{"formula": "AgBiP2Se6", "sg": "R-3", "case": "on the r2SCAN+rVV10 structure", "xc": "G0W0 from PBE", "calculated band gap [eV]": 2.06, "experiment": "band gap 1.44 eV (single crystal, optical transmission)"}
{"formula": "B1 RbF", "xc": "LAK", "volume [Å³ per atom]": 21.9, "experiment": "volume 22.43 Å³/atom (diffraction)"}
{"formula": "CdSiP2", "sg": "I-42d, no. 122", "xc": "revPBE", "remark": "the highest of several in any direction", "LO phonon at Γ [cm⁻¹]": 475}
{"formula": "C15 NbCr2", "xc": "PBE+D3", "elastic constant C33 [GPa]": 321, "elastic constant C44 [GPa]": 72.3, "elastic constant C66 [GPa]": 72.3}
{"formula": "corundum-type Mg4Ta2O9", "xc": "r2SCAN+D4", "calculated least direct gap [eV]": 4.86}
{"formula": "CaV2O6", "sg": "C2/m, no. 12", "xc": "DFT-HSE06", "remark": "it relaxed far from the starting structure", "static dielectric constant": 10.0, "experiment": "static permittivity 10.2 (ceramic, microwave frequency)"}
{"formula": "monoclinic ZrO2", "xc": "BEEF-vdW", "elastic constant C33 [GPa]": 245, "elastic constant C44 [GPa]": 70.0, "elastic constant C66 [GPa]": 113}
{"formula": "PbVO3Cl", "sg": "Pnma, no. 62", "case": "on the r2SCAN+rVV10 structure", "xc": "LC-ωPBE", "calculated least direct gap [eV]": 8.45, "experiment": "band gap 2.25 eV (powder, diffuse reflectance)"}
{"formula": "cristobalite-type BPO4", "xc": "HSEsol", "formation energy [eV per atom]": -2.51}
{"formula": "chalcopyrite AgFeSe2", "sg": "I-42d, no. 122", "xc": "PBE+D3", "calculated band gap [eV]": 0.00, "experiment": "band gap 0.23 eV (chalcopyrite)"}
{"formula": "MnGeP2 chalcopyrite", "xc": "DFT-PBEsol", "lattice constant c [Å]": 10.374}
{"formula": "spinel CdCr2O4", "sg": "Fd-3m, no. 227", "xc": "vdW-DF3-opt2", "remark": "without LO-TO splitting", "highest zone-center phonon [cm⁻¹]": 660, "experiment": "highest zone-centre phonon 647 cm⁻¹ (cubic spinel, single crystal, 290 K, Raman scattering)"}
{"formula": "Rb2CuVS4", "sg": "Fddd, no. 70", "xc": "revTPSS", "formation energy [eV per atom]": -1.03}
{"formula": "V2AlC MAX phase", "xc": "LAK", "volume [Å³ per atom]": 12.0}
{"formula": "SrBi2O6", "sg": "P-31m, no. 162", "case": "on the r2SCAN structure", "xc": "G0W0 from r2SCAN", "calculated least direct gap [eV]": 3.33}
{"formula": "CsCl-type HfCo", "xc": "HSEsol", "magnetic moment [μB per atom]": 0.49}
{"formula": "2-MnP4", "sg": "P-1, no. 2", "case": "on the r2SCAN structure", "xc": "LC-ωPBE", "calculated band gap [eV]": 6.18, "experiment": "MnP4 (monoclinic 8-layer (8L), C2/c): band gap 0.28 eV (single crystal, thermal gap, twice the resistivity activation energy, resistivity vs temperature)"}
{"formula": "cubic CsPbCl3", "xc": "rVV10", "bulk modulus [GPa]": 26, "experiment": "bulk modulus 20.5 GPa (cubic perovskite, 323 K, adiabatic, from single-crystal constants, pulse ultrasonic elastic constants)"}
{"formula": "1T-SnSe2", "sg": "P-3m1", "xc": "DFT-HSE06", "formation energy [eV per atom]": -0.39, "experiment": "formation enthalpy -124.7 kJ/mol (298 K)"}
{"formula": "Na2ZnGe2S6", "sg": "Cc, no. 9", "xc": "r2SCAN+D4", "volume [Å³ per atom]": 22.8, "experiment": "volume 22.68 Å³/atom (293 K, diffraction)"}
{"formula": "SrFe2As2", "sg": "I4/mmm, no. 139", "xc": "optB86b-vdW", "volume [Å³ per atom]": 18.3, "experiment": "volume 19.04 Å³/atom (diffraction)"}
{"formula": "spinel CdCr2S4", "sg": "Fd-3m", "xc": "PBE0", "remark": "of the electrons alone, at long wavelengths", "refractive index": 2.68, "birefringence": 0.000, "experiment": "refractive index 2.97 (polycrystal, at 1500 nm, hot-pressed)"}
{"formula": "Pd3P2S8", "sg": "P-3m1, no. 164", "xc": "BEEF-vdW", "calculated band gap [eV]": 1.55, "experiment": "optical gap 2.2 eV (trigonal, approximate)"}
{"formula": "gamma-CuBr", "xc": "PBE0", "isotropic shear modulus [GPa]": 11.7, "isotropic Young's modulus [GPa]": 32.0, "isotropic Poisson's ratio": 0.373, "elastic constant C11 [GPa]": 50.7, "elastic constant C12 [GPa]": 37.5, "elastic constant C13 [GPa]": 37.5, "experiment": "C11 43.5 GPa, C12 34.9 GPa"}